{"formula": "AsCuIn2Te2 (001)", "sg": "I-4m2", "xc": "r2SCAN+rVV10", "surface formation energy [J m⁻²]": 0.41}
{"formula": "Ga4S20Sn3Ta3 (001)", "sg": "P1", "xc": "DFT (r2SCAN)", "remark": "may be polar", "surface formation energy [J m⁻²]": 0.13}
{"formula": "Pt5SiTh (001)", "sg": "P4/mmm", "xc": "DFT (r2SCAN)", "surface formation energy [J m⁻²]": 1.36}
{"formula": "AuS2Ta14", "sg": "R-3", "xc": "DFT (r2SCAN)", "bulk modulus [GPa]": 214}
{"formula": "CaCu2O4", "sg": "Pbcm", "xc": "hybrid DFT (HSE06)", "theoretical minimum direct band gap [eV]": 2.27, "mass density [g/cm³]": 4.75, "decomposition energy (negative if stable) [meV/atom]": 35}
{"formula": "Al2SeTe2", "sg": "Cmc2_1", "xc": "hybrid DFT (HSE06)", "theoretical band gap [eV]": 2.44}
{"formula": "Ag2BaSiTe4", "sg": "I-42m", "case": "face: (0 0 1)", "xc": "r2SCAN+rVV10", "area-averaged γ of the equilibrium crystal shape (ECS) [J m⁻²]": 0.39, "percentage of total facet area from the dominant form in the equilibrium morphology [%]": 37, "particle flatness (Wulff model)": 1, "Wulff shape elongation": 1.08, "Wulff shape sphericity Ψ": 0.91, "formation energy E_f of 5 nm NPs [eV atom⁻¹]": -0.507}
{"formula": "LuZr2N", "sg": "P-3m1", "xc": "DFT (r2SCAN)", "net spin moment [Bohr magnetons per atom]": 0.00}
{"formula": "Co2CuHfInSn2Ta2", "sg": "Imm2", "xc": "TASK", "theoretical direct–fundamental bandgap difference (TASK) [eV]": 0.06}
{"formula": "PtRb2Se4Sn", "sg": "I4/mcm", "xc": "hybrid DFT (HSE06)", "theoretical minimum direct band gap [eV]": 2.49, "theoretical electronic band gap Eg with SOC included [eV]": 2.42}
{"formula": "CuLuS3Sr (010)", "sg": "Cmcm", "xc": "DFT (r2SCAN)", "surface formation energy [J m⁻²]": 0.75}
{"formula": "Cu2O12Ti5 (2-10)", "sg": "P-1", "xc": "r2SCAN+U+rVV10", "surface formation energy [J m⁻²]": 1.07}
{"formula": "CRe2Ru", "sg": "P-6m2", "xc": "DFT (r2SCAN)", "bulk modulus [GPa]": 394}
{"formula": "BaMg2N2", "sg": "P-3m1", "xc": "DD-r2SCANH with spin-orbit coupling", "theoretical band gap [eV]": 2.30}
{"formula": "Fe2MgTi3Zn (010)", "sg": "Cmmm", "xc": "DFT (r2SCAN)", "surface formation energy [J m⁻²]": 0.78}
{"formula": "Cu3PSe3S", "sg": "Cm", "xc": "the study of doping limits (r2SCAN, against HSE06's band edges)", "n-type doping limit below the conduction band minimum [eV]": 0.55, "VBM-referenced Fermi energy at the hole-doping limit [eV]": -1.01, "higher of the two doping limits, each measured into the gap from its band edge [eV]": 0.55}
{"formula": "MgO2Rb2 (110)", "sg": "Ibam", "xc": "HSE06, as a correction to r2SCAN", "remark": "about 1.0 eV more on a face of like energy", "ionization energy of the lowest-energy surface (HSE06) [eV]": 2.07, "E_vac − EC (HSE06) [eV]": -1.84}
{"formula": "Ho4PtAl", "sg": "F-43m", "xc": "DFT (r2SCAN)", "enthalpy of formation [eV atom⁻¹]": -0.72}
{"formula": "PoTe2", "sg": "Pnnm", "xc": "r2SCAN+rVV10", "net spin moment [Bohr magnetons per atom]": 0.00}
{"formula": "CoO4RhTl", "sg": "Pnma", "xc": "DFT (r2SCAN)", "bulk modulus [GPa]": 61}
{"formula": "KNbN2", "sg": "Pbca", "xc": "DFT (r2SCAN)", "modulus of elasticity in shear [GPa]": 32, "modulus of elasticity in tension [GPa]": 79}
{"formula": "HfZn16", "sg": "Cmcm", "xc": "DFT (r2SCAN)", "modulus of elasticity in shear [GPa]": 37, "modulus of elasticity in tension [GPa]": 98}
{"formula": "KCa2Y2Os6Si6", "sg": "I4/mmm", "case": "(001) surface", "xc": "DFT (r2SCAN)", "electron work function [eV]": 2.09}
{"formula": "pyrochlore calcium pyrotantalate", "xc": "DFT (r2SCAN)", "electronic dielectric constant": 4.48, "frequency of the lowest Γ-point optical mode [cm^-1]": 53, "maximum phonon frequency ω_max at Γ (with NAC) [cm^-1]": 910}
{"formula": "AgNaO16P6", "sg": "P1", "xc": "DFT (r2SCAN)", "r2SCAN electronic dielectric constant": 2.58}
{"formula": "Co3SeS4", "sg": "R3m", "xc": "DFT (r2SCAN)", "net spin moment [Bohr magnetons per atom]": 0.01}
{"formula": "Fe5O24P6V", "sg": "R3", "xc": "r2SCAN+U", "enthalpy of formation [eV atom⁻¹]": -2.23}
{"formula": "Pt3Ta19Zn8", "sg": "Cm", "xc": "DFT (r2SCAN)", "enthalpy of formation [eV atom⁻¹]": -0.17}
{"formula": "MnScSi", "sg": "P-62m", "xc": "DFT (r2SCAN)", "bulk modulus [GPa]": 97}
{"formula": "Co2Fe3NTi", "sg": "P4/mmm", "xc": "DFT (r2SCAN)", "bulk modulus [GPa]": 203}
{"formula": "platinum silicide", "sg": "I4/mcm", "xc": "a learned potential, on a structure that the potential relaxed and DFT didn't", "volume of the MLFF-optimized structure without DFT optimization [Å3/atom]": 19.51, "MLIP formation energy (MLIP-relaxed structure, no DFT relaxation) [eV atom⁻¹]": -0.295, "energy relative to competing phases from a machine-learning potential, on a geometry optimized with the potential but not with DFT [meV/atom]": 353, "measured": "PtSi (Pnma): volume = 14.95 Å³/atom (diffraction), formation enthalpy = -120 kJ/mol (298.15 K)"}
{"formula": "WCo2Zn", "sg": "Fm-3m", "xc": "DFT (r2SCAN)", "net spin moment [Bohr magnetons per atom]": 0.50}